Crystal, Space group, Case, lab value, Theory, Result
AuCu2GaS4, "I-42m, no. 121", "(001) biaxial strain, ε = +1%", -, r2SCAN meta-GGA, lattice constant a 5.453 Å; lattice constant c 10.32 Å; density 5.648 g/cm³; mean distance to the nearest neighbour 2.300 Å; shortest distance from Ga to its first shell of neighbours 2.287 Å; longest distance from Ga to its first shell of neighbours 2.287 Å
C7H3ClN2O2, "P-1, no. 2", external pressure of 6 GPa, "C7H3ClN2O2 (P-1): a = 7.226, b = 7.761, c = 7.797 Å (single crystal, 294 K, single-crystal X-ray diffraction, on the paper's own axes)", r²SCAN+D3(BJ), lattice constant a 6.688 Å; lattice constant b 6.575 Å; lattice constant c 7.362 Å; density 2.091 g/cm³; mean distance to the nearest neighbour 1.218 Å; shortest distance from N to its first shell of neighbours 1.154 Å
wurtzite gallium(III) phosphide, -, -, "GaP (P63mc): a = 3.839, c = 6.34 Å (nanostructure, powder X-ray diffraction); GaP (zincblende, F-43m): density 4138 kg/m³ (298 K)", HSE06 hybrid DFT, lattice constant a 3.848 Å; lattice constant c 6.340 Å; density 4.113 g/cm³; mean distance to the nearest neighbour 2.361 Å; shortest distance from Ga to its first shell of neighbours 2.361 Å; longest distance from Ga to its first shell of neighbours 2.372 Å
C4Br4S3, "P-1, no. 2", "(010) biaxial strain, ε = -1.5%", -, HSE06+D3, lattice constant a 8.015 Å; lattice constant b 8.370 Å; lattice constant c 9.011 Å; density 2.848 g/cm³; mean distance to the nearest neighbour 1.706 Å; shortest distance from Br to its first shell of neighbours 1.848 Å